Simulation summary

According to DFT-PBEsol, CaScZnGa (space group F-43m) has a formation energy per atom of -0.4 eV atom⁻¹.
According to optB86b-vdW, Mg3MoAs4 (space group Pmn21) (remark: doubtful: it includes the strain energy of another functional's geometry) has a formation energy per atom of -0.2 eV atom⁻¹.
At the DFT-HSE06 level, Pb4Sn2SeSTe4 (space group C2) shows a formation energy per atom of -0.4 eV atom⁻¹.
At the r2SCAN+D3(BJ)-ATM level, Y3CuSe6 (space group P-1) shows a formation energy per atom of -1.6 eV atom⁻¹.
At the MS0 level, MgSc2HfN4 (space group P2/m) shows a formation energy per atom of -1.8 eV atom⁻¹.
According to DFT-PBEsol, Ga4CO4 (space group Cmc21) has a formation energy per atom of -1.4 eV atom⁻¹.
At the SevenNet-l3i5 (machine-learned potential) level, Nb2Ti2CN3 (space group Pm) shows a formation energy per atom of -1.0 eV atom⁻¹.
At the rev-vdW-DF2 level, MgYIr2Ga2 (space group P-3m1) shows a formation energy per atom of -0.7 eV atom⁻¹.
At the DFT-HSE06 level, YZr2Ni2 (space group I4/mmm) shows a formation energy per atom of -0.2 eV atom⁻¹.
At the DFT (LDA) level, SnTiS2Se2 (space group P3m1) shows a formation energy per atom of -0.8 eV atom⁻¹.
According to WC, scheelite-type YVO4 (remark: doubtful: it includes the strain energy of another functional's geometry) has a formation energy per atom of -3.2 eV atom⁻¹.
According to DFT-HSE06, HfZrNbN3 (space group P-6m2) (remark: doubtful: it includes the strain energy of another functional's geometry) has a formation energy per atom of -1.6 eV atom⁻¹.
According to AM05, LaSbO3 (space group R3m) (remark: doubtful: it includes the strain energy of another functional's geometry) has a formation energy per atom of -2.3 eV atom⁻¹.
At the DFT (LDA) level, Ir3Ga2B (space group Pmm2) (remark: doubtful: it includes the strain energy of another functional's geometry) shows a formation energy per atom of -0.3 eV atom⁻¹.
At the r2SCAN+D3(BJ) level, Zr4S2TeSe5 (space group P1) shows a formation energy per atom of -1.6 eV atom⁻¹.
According to DFT-HSE06, Hf4ZnAlO2 (space group P-6m2) (remark: doubtful: it includes the strain energy of another functional's geometry) has a formation energy per atom of -1.2 eV atom⁻¹.
According to RPA@r2SCAN, rutile MgF2 (space group P42/mnm) (initially in the rutile phase) has a formation energy per atom of -3.8 eV atom⁻¹. When it is measured, the formation enthalpy is -1124 kJ/mol (quoted CODATA key value).
At the DFT (LDA) level, Ge5Si3 (space group Pm) (remark: doubtful: it includes the strain energy of another functional's geometry) shows a formation energy per atom of 0.0 eV atom⁻¹.
According to SevenNet-l3i5 (machine-learned potential), SrY2Al9 (space group R-3m) has a formation energy per atom of -0.4 eV atom⁻¹.
According to DFT-PBEsol, α-quartz SiO2 (space group P3121) has a formation energy per atom of -2.9 eV atom⁻¹. In the lab, it shows a formation enthalpy of -910.9 kJ/mol (low quartz (α-quartz), 298 K).
At the DFT (LDA) level, TiGeO4 (space group I-4m2) (remark: doubtful: it includes the strain energy of another functional's geometry) shows a formation energy per atom of -2.7 eV atom⁻¹.
At the PET-OMat-S (machine-learned potential) level, LiHfIrPb (space group F-43m) shows a formation energy per atom of -0.5 eV atom⁻¹.
At the DFT-PBEsol level, K2CaZn2Te4 (space group C2/m) shows a formation energy per atom of -0.9 eV atom⁻¹.
According to PBEsol+D3(BJ), Rb4SeTe (space group P4/mmm) (remark: doubtful: it includes the strain energy of another functional's geometry) has a formation energy per atom of -1.0 eV atom⁻¹.
At the DFT-PBEsol level, Ta2NbTi3C3 (space group P3m1) shows a formation energy per atom of -0.6 eV atom⁻¹.
According to DFT (LDA), PbHgSe2 (space group R3m) has a formation energy per atom of -0.1 eV atom⁻¹.
At the MACE-MPA-0 (machine-learned potential) level, Li2BeSnS4 (space group I-4) shows a formation energy per atom of -1.0 eV atom⁻¹.
At the LAK level, Sr2CuSi (space group Amm2) (remark: doubtful: it includes the strain energy of another functional's geometry) shows a formation energy per atom of -0.2 eV atom⁻¹.
At the DFT-PBEsol level, MoWO5 (space group Amm2) shows a formation energy per atom of -2.1 eV atom⁻¹.
At the DFT-PBEsol level, SrSn4Se2S3 (space group Immm) shows a formation energy per atom of -0.8 eV atom⁻¹.
At the DFT-PBEsol level, Ti3Ir2Ga3 (space group P-62m) shows a formation energy per atom of -0.7 eV atom⁻¹.
According to DFT-r2SCAN, TiVNi2Si4 (space group P4/mmm) has a formation energy per atom of -0.4 eV atom⁻¹.